Crystal & Symmetry & experimental value & Method & Mean atomic volume [Å3/atom] \\
\hline
SmNiBi$_{2}$ & I4/mmm, no. 139 & - & r²SCAN & 24.8 \\
InSnF3 & P4/nmm & - & optB86b-vdW & 19.4 \\
MgErNaCl$_{6}$ & Fdd2 & - & r²SCAN+rVV10 & 25.9 \\
corundum-type Ti$_{2}$O$_{3}$ & R$\bar{3}$c & volume 10.44 Å³/atom (diffraction) & HSE06 & 10.3 \\
CdO & Fm$\bar{3}$m & volume 12.94 Å³/atom (diffraction) & r²SCAN+rVV10 & 12.9 \\
Zn$_{2}$Rb$_{2}$O$_{3}$ & P2$_{1}$/c & - & r²SCAN & 15.8 \\
PtIr$_{2}$Hf & P4/mmm & - & r²SCAN & 15.4 \\
Ga$_{7}$Zn$_{2}$V$_{3}$ & P4/mmm & - & r²SCAN & 14.2 \\
MoO2Br2 & Cc & - & r²SCAN+D4 & 22.7 \\
Pb$_{2}$K$_{2}$O$_{3}$ & I2$_{1}$3 & volume 21.31 Å³/atom (diffraction) & r²SCAN & 21.5 \\
CoLaC & Cmcm & - & r²SCAN+rVV10 & 17.9 \\
Pd$_{3}$Rh$_{4}$Mg$_{4}$P$_{6}$ & Pm$\bar{3}$n & - & r²SCAN & 14.6 \\
Cs3AcAsO3(AsO4) & P3m1 & - & r²SCAN & 21.7 \\
NiCaH$_{3}$ & Pm$\bar{3}$m & volume 8.96 Å³/atom (diffraction) & r²SCAN+rVV10 & 8.5 \\
TaPa$_{3}$ & Pm$\bar{3}$m & - & PBE & 24.0 \\
AcCsTe$_{2}$ & R$\bar{3}$m & - & r²SCAN+rVV10 & 45.6 \\